We ran DFT-r2SCAN on Ir₄As₄TeS₃ (R3) and found that its mean electron mass is 0.76 m_e.

We ran DFT-r2SCAN on Sn3PtS7Te (R3m) (+1% uniaxial strain along [0001]) (remark: doubtful) and found that its mean electron mass is 0.55 m_e.

We ran DFT-r2SCAN on CoPtNi₂Si₄ (Amm2) (Amm2 order with 50% unlike pairs) and found that its density is 8.355 g/cm³, its mean distance to the nearest neighbour is 2.292 Å, its lattice constant a is 5.166 Å, its lattice constant b is 5.181 Å and its lattice constant c is 14.37 Å.

We ran DFT-PBEsol on Ni7AgIn4 (Imm2) and found that its density of states within about 0.4 eV of the Fermi level is 0.709 states/eV per atom.

We ran DFT-r2SCAN on GaAl₃BN₅ (R3m) (on the lattice of InAl3BN5) and found that its hole mass (harmonic mean over directions) is 0.650 m_e.

When C10H10F6IN2P (C2/m) (-1% biaxial strain in the (100) plane) is calculated with HSE06+D3(BJ) (remark: doubtful), the mean electron mass is 2.24 m_e.

We ran PET-OMat-S (machine-learned potential) on SrAu2P2 (I4/mmm) and found that its lowest optical phonon at the zone centre (negative if imaginary) is -69.20 cm⁻¹.

When HfAgZn₂ (Fm3̄m) is calculated with MS2, the calculated band gap is 0.00 eV.

We ran MS1 on HfZr₂GeO₈ (Cmmm) and found that its energy of formation is -3.07 eV/atom.

When urea phase IV (CH₄N₂O) is calculated with rVV10, the calculated smallest direct gap is 5.224 eV.

We ran r²SCAN+D3(BJ) on Hf4SnS3Se7 (P3m1) (+1.6% uniaxial strain along [1-100]) and found that its calculated band gap is 0.56 eV.

We ran rSCAN on Na₂InBiCl₆ (R3) and found that its mean electron mass is 1.72 m_e.

When Sc₄CSeS₂ (Imma) (Imma order with 62% unlike pairs) is calculated with BEEF-vdW (remark: doubtful: it includes the strain energy of another functional's geometry), the energy of formation is -1.54 eV/atom.

We ran MACE-MPA-0 (machine-learned potential) on MgRuNi₂C (P4/mmm) and found that its shear modulus (Hill average) is 70.09 GPa, its Young's modulus (Hill average) is 185.4 GPa, its elastic constant C11 is 276.4 GPa, its elastic constant C12 is 102.3 GPa, its elastic constant C13 is 113.5 GPa and its elastic constant C33 is 370.9 GPa.

We ran PET-OMat-S (machine-learned potential) on NiCo2Al3 (I4/mmm) (remark: without LO-TO splitting) and found that its top optical phonon is 371 cm-1.

When C14H8Se2 (P21/c) is calculated with PET-OMAD-S+D3(BJ) (machine-learned potential), the volume is 10.9 Å³/atom. Experiment gives C14H8Se2 (P21/c) a volume of 12.07 Å³/atom (298 K, diffraction).

We ran DFT-r2SCAN on Pb₂MgZnS₄ (Pmmm) and found that its calculated band gap is 0.00 eV.

We ran DFT-r2SCAN on Cd₅Hg₂Te₇ (R3m) and found that its hole mass (harmonic mean over directions) is 0.117 m_e.

We ran DFT-PBEsol on TaMnNi₆ (P4/mmm) (remark: without LO-TO splitting) and found that its top optical phonon is 275 cm-1.

When TaNb₂VN₄ (Pmm2) is calculated with DFT-r2SCAN, the lowest optical phonon at the zone centre (negative if imaginary) is 181.6 cm⁻¹.

When SbTe2 (C2/m) is calculated with WC, the density of states within about 0.2 eV of the Fermi level is 0.472 states/eV per atom.

When Ti₄CoNi₃Si₄ (Pm) (-4.5% uniaxial strain along [010], other dimensions held) is calculated with DFT-r2SCAN, the mean distance to the nearest neighbour is 2.334 Å, the shortest distance from Ti to its first shell of neighbours is 2.519 Å and the longest distance from Ti to its first shell of neighbours is 2.908 Å.

When Pt₃Au₃NiSn (Amm2) is calculated with PBEsol+DMFT, the largest lasting moment of a d shell in the paramagnet is 0.875 μB and the largest instantaneous moment of a d shell is 1.044 μB.

When Nb₂N (diniobium nitride) (P4₂/mnm) is calculated with DFT-r2SCAN, the volume is 13.7 Å³/atom.